PBEsol+DMFT gives the iron nickel boride FeNi3B2 (Fmm2, orthorhombic) (remark: not the ground state) a largest lasting moment of a d shell in the paramagnet of 1.129 μB, a largest instantaneous moment of a d shell of 2.035 μB and a mass enhancement of the quasiparticles of 2.103. mBEEF predicts that MgCu2SiS4 (I-42m) (+2.25% biaxial strain in the (001) plane) has a volume of 19 Å³/atom. Measurements on unstrained MgCu2SiS4 (Pmn21) find a volume of 18.83 Å³/atom (293 K, diffraction). SCAN+rVV10 gives LaTaN2Se (P4mm, tetragonal) a volume of 19 Å³/atom. MACE-MPA-0 (machine-learned potential) predicts that intermetallic Ag5AuCu2 (I4/mmm, tetragonal) has a shear modulus (Hill average) of 30.72 GPa, a Young's modulus (Hill average) of 83.31 GPa, an elastic constant C11 of 153.2 GPa, an elastic constant C12 of 53.55 GPa, an elastic constant C13 of 83.64 GPa and an elastic constant C33 of 119.6 GPa. HISS gives CaIn2SnO6 (R3) (+1.5% biaxial strain in the (10-10) plane) a computed band gap of 4.2 eV. r2SCAN+SOC gives intermetallic Ni2RhAl (P4/mmm, tetragonal) (fixed Pt2RhAl cell) a magnetic moment of 0.4 μB/atom. r2SCAN gives SrCO3 (R3m) (-0.75% biaxial strain in the (11-20) plane) a volume of 13 Å³/atom. Experimentally, unstrained SrCO3 (Pnma) has a volume of 12.95 Å³/atom (diffraction). r2SCAN gives V2Ni2PtPd (Pmm2) (-1.5% biaxial strain in the (100) plane) a computed band gap of 0.0 eV. HISS gives the lithium zinc aluminum selenide LiZn2AlSe4 (I-42m, tetragonal) an electron effective mass of 0.19 m_e. r2SCAN predicts that Sc4Zn3Ga (R-3m) has a volume of 18 Å³/atom. PBEsol+DMFT gives PdNi4 (I4/m) a largest lasting moment of a d shell in the paramagnet of 0.412 μB, a largest instantaneous moment of a d shell of 1.043 μB and a mass enhancement of the quasiparticles of 2.559. BEEF-vdW gives TaMo3Se7Te (P3m1, trigonal) (under an applied pressure of 3 GPa) a volume of 21 Å³/atom. PBEsol gives the sodium palladium hydride Na2PdH6 (Fm-3m, cubic) (uniaxial ε_[001] = +3%, ε⊥ = 0) a computed smallest direct gap of 3.528 eV. PBEsol predicts that T′-lanthanum cuprate (I4/mmm, tetragonal) ((001)-plane biaxial strain: +2%, cell clamped out of plane) has a resistivity from phonons at 300 K (in the basal plane) of 32.81 μΩ cm, an electron-phonon coupling constant λ of 0.255 and an electrons' mean free path at 300 K of 7.941 nm. PBEsol gives Cu2MnGeSe3Te (Cm, monoclinic) (remark: without LO-TO splitting) a highest zone-center phonon of 240 cm-1. SCAN predicts that ordered Sc0.5In0.5N (R-3m, rhombohedral) (remark: doubtful: it includes the strain energy of another functional's geometry) has a formation energy of -1.1 eV/atom. PBE0 predicts that ordered In0.6Al0.4P0.2Sb0.8 (R3m, rhombohedral) ((0001) plane strained biaxially by +3%) has a computed smallest direct gap of 0.648 eV. PET-OMat-S (machine-learned potential) predicts that the cesium yttrium telluride CsYTe2 (R3m, rhombohedral) has a shear modulus (Hill average) of 14.62 GPa, a Young's modulus (Hill average) of 36.89 GPa, an elastic constant C11 of 43.74 GPa, an elastic constant C12 of 15.77 GPa, an elastic constant C13 of 15.52 GPa and an elastic constant C33 of 51.94 GPa. PET-OMAD-S (machine-learned potential) gives AgAlSiTeSe3 (P1, triclinic) a formation energy of -0.4 eV/atom. r2SCAN gives the sodium hafnium nitride NaHf2N3 (P-3m1, trigonal) ((0001) plane strained biaxially by +1%) a volume of 13 Å³/atom. r2SCAN gives BeAu2SiTe4 (I-4) a hole mass (harmonic mean over directions) of 0.147 m_e. r2SCAN gives intermetallic Ti3Sn (Pm-3m, cubic) ((001) plane strained biaxially by +0.8%) a lowest optical phonon at the zone centre (negative if imaginary) of 156.9 cm⁻¹. r2SCAN gives intermetallic Ta3Cu (P4/mmm, tetragonal) a density of 15.28 g/cm³, a mean distance to the nearest neighbour of 2.766 Å, a lattice constant a of 3.294 Å, a lattice constant c of 6.072 Å and a mean distance from the Cu site to its 8 nearest neighbours of 2.751 Å. r2SCAN gives ZrSi2-type hafnium disilicide ((010) plane strained biaxially by +1%) (remark: without LO-TO splitting) a highest zone-center phonon of 442 cm-1.